DFT results

Measurements on ZnWO4 (P2/c) find a = 4.684, b = 5.71, c = 4.922 Å (monoclinic wolframite, powder, diffraction, on the paper's own axes). At the r2SCAN+D3 level, ZnWO4 (space group P2/c) shows a unit cell dimension a of 4.659 Å, a length of lattice vector b of 5.701 Å, a unit-cell edge length c of 4.903 Å and a β of 90.48 degrees.
Experimentally, LiZnP (F-43m) has a = 5.78 Å (antifluorite type). At the MS2 level, cubic LiZnP (space group F-43m, No. 216) shows a unit cell dimension a of 5.685 Å.
Experiment gives Sr3Ti2O7 (I4/mmm) a = 3.9 Å (Ruddlesden-Popper n=2). At the optB88-vdW level, Ruddlesden–Popper Sr3Ti2O7 (space group I4/mmm) shows a unit cell dimension a of 3.914 Å and a unit-cell edge length c of 20.407 Å.
When Na2Ta4O11 (R-3c) is measured, a = 6.209, c = 36.619 Å (diffraction). At the LDA level, Na2Ta4O11 (space group R-3c) shows a unit cell dimension a of 6.142 Å and a unit-cell edge length c of 36.503 Å.
Measurements on PbTaSe2 (P-6m2) find a = 3.44, c = 9.35 Å (diffraction). According to BEEF-vdW, hexagonal PbTaSe2 (space group P-6m2, No. 187) has a unit cell dimension a of 3.497 Å and a unit-cell edge length c of 9.569 Å.
According to HSE06, monoclinic BaAl4Se7 (space group Pc, No. 7) has a unit cell dimension a of 7.689 Å, a length of lattice vector b of 6.584 Å, a unit-cell edge length c of 14.902 Å and a β of 120.88 degrees.
Measurements on ZrSiS (P4/nmm) find a = 3.55, c = 8.07 Å (PbFCl type, X-ray diffraction). According to r2SCAN+D4, tetragonal ZrSiS (space group P4/nmm, No. 129) has a unit cell dimension a of 3.541 Å and a unit-cell edge length c of 8.113 Å.
When ZnSiN2 (Pna21) is measured, a = 5.246, b = 6.28, c = 5.022 Å (powder XRD, on the paper's own axes). According to MS2, orthorhombic ZnSiN2 (space group Pna21, No. 33) has a unit cell dimension a of 5.223 Å, a length of lattice vector b of 6.241 Å and a unit-cell edge length c of 5.019 Å.